Computed values

Crystal; Symmetry; System; Functional; Remark; Calculated direct band gap [eV]; expt.
Mg2SSe; R3m; (11-20) surface, 10.1 Å film; HSE06@PBE; -; 3.946; -
O4 Sn1 Ti1; I41md, tetragonal; (110) face, 7.1 Å thick film; DFT (PBE); -; 2.282; -
4H-carborundum; P63mc, hexagonal; (10-10) face, 8.1 Å thick hydrogen-passivated film; HSE06@PBE; -; 3.767; bulk SiC (3C, F-43m): smallest direct gap 6.0 eV (298 K)
beta-Ge3N4; P63/m; (0001) surface, 4.7 Å film; PBE+D3(BJ); -; 0.317; -
hexagonal lithium iodide; -; (10-10) face, 11.9 Å thick film; hybrid DFT (HSE06); -; 5.372; LiI (P63mc): optical gap 6.12 eV (film, exciton spectrum)
rutile stannic oxide; P42/mnm, tetragonal; (001) face, 8.0 Å thick film; HSEsol; -; 2.170; bulk SnO2 (P42/mnm): band gap 3.6 eV (300 K, optical)
rutile germanium oxide; -; (100) face, 13.3 Å thick film; HSE06@PBE; -; 3.648; bulk GeO2 (rutile, P42/mnm): band gap 4.68 eV (10 K, optical absorption)
theta-aluminium oxide; C2/m, monoclinic; (001) face, 10.9 Å thick film; PBE+D3(BJ); -; 2.816; bulk Al2O3 (sapphire, R-3c): band gap 9.0 eV
CdI2-type germanium(II) iodide; -; isolated sheet, 1L; DFT-LDA; -; 2.502; bulk GeI2 (P-3m1): band gap 2.59 eV (optical measurement)
In1 N5 Sc2 Y2; C2/m, monoclinic; (100) face, 14.4 Å thick film; hybrid DFT (HSE06); -; 1.033; -
Ge2BiSbTe5; Cm; (010) surface, 6.2 Å film; hybrid DFT (HSE06); doubtful: differences from other cells or methods may come from unequal k-meshes, smearings or other settings; 1.133; -
Cd2 Hg1 S2 Se1; Cm, monoclinic; (010) face, 4.1 Å thick film; DFT (r2SCAN); -; 2.045; -